Computed values

TiTaSiGe [Pmmn], (100) surface, 5.4 Å film by GGA-PBE => work function φ 4.18 eV
Ta2O5(010) surface [Pmmn], film 19.7 angstroms in thickness by SevenNet-0 (machine-learned potential) => E_surf 0.61 J m⁻²
TiNbGe4(110) surface [F222], film 6.6 angstroms in thickness by GGA-PBEsol (remark: doubtful: it includes the strain energy of another functional's geometry) => E_surf 1.55 J m⁻²
BAlPSb [Pmm2], neutral vacancy on the Al sublattice, calculated in a cell of 32 atoms by r²SCAN (remark: doubtful) => average DOS within approximately ±0.4 eV of the Fermi level 0.078 states/eV per atom
ordered Mg0.2Hg0.8Te(100) surface [I-4m2], film 4.6 angstroms in thickness by GGA-PBEsol => mean nearest-neighbour (NN) spacing 2.746 angstrom, slab thickness between the outermost nuclei 3.337 angstrom, shortest interatomic distance 2.733 angstrom
Hf3NbS8 [P2/m] by PBE+D3(BJ) => unit cell dimension a 6.116 angstrom, b-axis length 3.520 angstrom, unit cell dimension c 11.49 angstrom
tetragonal rutile SnO2(100) surface, film 4.8 angstroms in thickness by HSE06@PBE => calculated lowest direct band-gap energy E_dir 3.401 eV [lab value: bulk SnO2 (P42/mnm): band gap 3.5 eV (approximate)]
NbW3Se8 [Pmm2] by r²SCAN+D3(BJ) => unit cell dimension a 3.339 angstrom, b-axis length 12.93 angstrom, unit cell dimension c 5.786 angstrom
TaNbN [P4/nmm] by GGA-PBE => bulk modulus 255 GPa
Cd6Se5Te [P1], neutral vacancy on the Se sublattice (site 3 of 5), 24-atom cell, chemical potentials of the pure elements by r²SCAN => ΔEf 2.93 eV
trigonal Se [P3221] by PET-OMAD-S+D3(BJ) (machine-learned potential) => average volume per atom 22.4 Å³ per atom [lab value: volume 27.10 Å³/atom (diffraction)]
Ti2SeS [Imm2], (100) surface, 9.9 Å film by rVV10 => work function φ 3.91 eV
Pb2CdI6 [P3m1] by rev-vdW-DF2 => unit cell dimension a 4.440 angstrom, unit cell dimension c 21.09 angstrom
WMoO6 [Pm], sheet, 1 layer by rev-vdW-DF2 => cleavage energy Ecl 0.30 J m⁻²
PtNiZn2 [Pmmm] by GGA-PBEsol => average volume per atom 12.8 Å³ per atom
CdZn4S4Te [R3m] by SevenNet-l3i5 (machine-learned potential) => E_form -0.65 eV/atom